First-principles data

zinc telluride (F$\bar{4}$3m), (110) biaxial strain, ε = -2% by PBE0@PBE => calculated direct gap E$_{g}$,dir 2.631 eV [experiment: unstrained ZnTe (F-43m): band gap 2.39 eV (2 K)]
PbSrTi$_{2}$O$_{6}$ (Amm2), using the BaSrTi$_{2}$O$_{6}$ cell parameters by PBE => calculated direct gap E$_{g}$,dir 2.538 eV
GeBiSb3S7 (P3m1) by r²SCAN => calculated direct gap E$_{g}$,dir 0.537 eV
Hf$_{2}$Zr$_{2}$SnS$_{10}$ (P$\bar{3}$m1) by PBE0@PBE => calculated direct gap E$_{g}$,dir 3.277 eV
ordered In$_{1.5}$Al$_{0.5}$BN$_{3}$ (Cm), at p = 10 GPa by PBE0@PBE => calculated direct gap E$_{g}$,dir 2.508 eV
ordered ZnS$_{0.5}$Se$_{0.5}$ (P3m1) by PBE+D3 => calculated direct gap E$_{g}$,dir 1.326 eV
γ-CuBr (F-43m) by HSEsol => calculated direct gap E$_{g}$,dir 2.007 eV [experiment: band gap 3.08 eV (cubic (Td), single crystal, direct)]
HfOS (P213) by PBE0@PBE => calculated direct gap E$_{g}$,dir 5.563 eV